Calculated properties

Compound  Symmetry  System  Functional  Remark  Result  experiment
tetragonal Cu2ZrSc3 (110) surface  P4/mmm, no. 123  -  r²SCAN  -  surface energy per unit area 1.38 J/m²  -
tetragonal MgBaGe  P4/nmm, no. 129  -  r²SCAN  -  D_calc 4.51 g/cm³; energy above the lowest-energy combination of other phases -102 meV per atom; cohesive energy 3.19 eV per atom; density of states at the Fermi level 0.08 per eV per atom  density = 4.54 g/cm³ (anti-PbFCl type, directly measured density)
monoclinic MoTiS3  P21/m, no. 11  -  r²SCAN  -  bulk elastic modulus 95 GPa  -
rhombohedral germanium(II) iodide (0001) surface  R-3m, no. 166  -  r2SCAN+rVV10  -  ionization energy 5.98 eV  -
orthorhombic Al3Ni2Y5  Cmcm, no. 63  -  r²SCAN  -  ρph(300 K) along the best-conducting direction (r2SCAN) 112.26 μΩ cm  -
alpha-germanium(II) selenide  Pnma, no. 62  -  HSE  -  computed Eg 1.36 eV  band gap = 1.0 eV (single crystal, optical absorption)
wurtzite InAs  P63mc  -  G₀W₀@r2SCAN (with r2SCAN's spin-orbit coupling added)  -  computed direct QP gap (G₀W₀+SOC) 0.52 eV; computed minimum direct gap minus fundamental gap from G0W0 with spin-orbit coupling 0.00 eV  -
monoclinic Ca4SbBr5  C2/m, no. 12  wavelength: 355, thickness: 2000, diameter: 80, bias: 5, gap: HSE06, bands: semilocal, electron mobility: 5, hole mobility: 2.6, permittivity: 10  HSE06, with r2SCAN's spin-orbit correction  with an input set by hand  computed photodiode band gap 1.97 eV  -
monoclinic Sr3Se2S (010) surface  Cc, no. 9  -  r2SCAN+rVV10  -  ionization energy 4.71 eV  -
Na6MgCl8  Fm-3m  temperature: 300  Boltzmann equation in PET-MAD, on a structure that the potential relaxed and DFT didn't  -  direction-averaged lattice thermal conductivity at 300 K from the phonon BTE with a machine-learning interatomic potential 1.41 W m⁻¹ K⁻¹; lattice thermal conductivity along the most conductive direction at 300 K from the Boltzmann transport equation with a machine-learned potential 1.41 W m⁻¹ K⁻¹; smallest principal value of the MLIP-based BTE lattice thermal conductivity tensor at 300 K 1.41 W m⁻¹ K⁻¹; lattice thermal conductivity anisotropy ratio κ_max/κ_min at 300 K (BTE, machine-learned potential) 1.00; isotopically pure mean κL at 300 K (MLIP, BTE) 1.42 W m⁻¹ K⁻¹; MLIP-predicted mean relative line width of the phonon modes at 300 K from the Peierls-Boltzmann equation 5.21 %  -
CuInCr4Te8  F-43m  -  r²SCAN  -  D_calc 6.14 g/cm³; energy above the lowest-energy combination of other phases 0 meV per atom; cohesive energy 3.18 eV per atom; density of states at the Fermi level 0.06 per eV per atom  -
MnTiO3  R3c  -  HSE  -  highest Γ-point phonon frequency without LO–TO splitting (HSE06) 800 cm^-1; maximum IR mode intensity calculated with HSE06 2135 km/mol per formula unit; ΣI_IR/V (all modes, HSE06) 131.83 km/mol per Å³; HSE06 intensity of the strongest IR band as a share of the total IR intensity 30 %; wavenumber of the most intense infrared band calculated with HSE06 335 cm^-1  MnTiO3 (ilmenite, R-3): highest zone-centre phonon = 684 cm⁻¹ (ceramic, 300 K, Raman spectroscopy)
tetragonal Hf3Ge2  P4/mbm, no. 127  -  r²SCAN  -  mean atomic volume 18.7 Å^3/atom  -
stannite CdCu2SiTe4  I-42m, no. 121  temperature: 300, mass of: Cd, mass: 200.6  Boltzmann equation in r2SCAN+rVV10, with Cd's mass set to 200.6  -  κl,avg (300 K, BTE, r2SCAN, mass of one element modified) 4.04 W m⁻¹ K⁻¹; r2SCAN Boltzmann-transport lattice thermal conductivity κl along the best-conducting direction at 300 K after mass substitution on one element 4.35 W m⁻¹ K⁻¹; lattice thermal conductivity along the least conductive direction at 300 K (BTE, r2SCAN, one element's atomic mass modified) 3.42 W m⁻¹ K⁻¹; κ_lat anisotropy ratio (max/min) at 300 K from the r2SCAN phonon BTE with mass substitution on a single element 1.27; mean phonon thermal conductivity of the isotopically pure crystal at 300 K from the Boltzmann transport equation in r2SCAN, with the mass of one element altered 4.10 W m⁻¹ K⁻¹; mean fractional linewidth ⟨Γ/ω⟩ at T = 300 K from the phonon BTE (r2SCAN, one element assigned a different mass) 1.69 %  -
Li2Ti3O7  P21/m  -  r²SCAN  -  net magnetization 0.00 Bohr magnetons per atom  -
orthorhombic Zn2NI  Pnma, no. 62  -  r²SCAN  -  ε_elec from r2SCAN 5.97  -
Ba3Cr2S6  R-3c  -  r²SCAN  -  shear modulus of elasticity 33 GPa; modulus of elasticity 83 GPa  -
Hf3PtN  Cmcm  -  r²SCAN  -  κ-weighted median phonon MFP (r2SCAN, BTE, 300 K) 25.1 nm; four-phonon (4ph) share of scattering among the phonons responsible for heat transport at 300 K from the Peierls–Boltzmann equation in r2SCAN 6.8 %  -
n = 2 Ruddlesden–Popper Ti2Sr3O7  -  temperature: 300  Boltzmann equation in PET-MAD, on a structure that the potential relaxed and DFT didn't  -  direction-averaged lattice thermal conductivity at 300 K from the phonon BTE with a machine-learning interatomic potential 4.58 W m⁻¹ K⁻¹; lattice thermal conductivity along the most conductive direction at 300 K from the Boltzmann transport equation with a machine-learned potential 5.33 W m⁻¹ K⁻¹; smallest principal value of the MLIP-based BTE lattice thermal conductivity tensor at 300 K 3.08 W m⁻¹ K⁻¹; lattice thermal conductivity anisotropy ratio κ_max/κ_min at 300 K (BTE, machine-learned potential) 1.73; isotopically pure mean κL at 300 K (MLIP, BTE) 4.59 W m⁻¹ K⁻¹; MLIP-predicted mean relative line width of the phonon modes at 300 K from the Peierls-Boltzmann equation 4.46 %  -
orthorhombic RhScH3  Cmcm, no. 63  -  r²SCAN  -  mean atomic volume 8.7 Å^3/atom  -
rhombohedral Mg2SeS  R-3m, no. 166  -  r2SCANh  -  mean atomic volume 18.9 Å^3/atom  -
tetragonal nickel(II) niobate  P42/mnm, no. 136  -  r²SCAN  -  mean atomic volume 11.3 Å^3/atom  NiNb2O6 (Pbcn): volume = 11.09 Å³/atom (diffraction)
monoclinic Mo2Zr2C3  C2/m, no. 12  spin-orbit: if heavy  anisotropic Eliashberg theory in r2SCAN  -  Tc (anisotropic Eliashberg, r2SCAN, any SOC correction included) 2.0 K  -
tetragonal Ni5GeAs  P4/mmm, no. 123  -  r²SCAN  -  shear modulus of elasticity 65 GPa; modulus of elasticity 174 GPa  -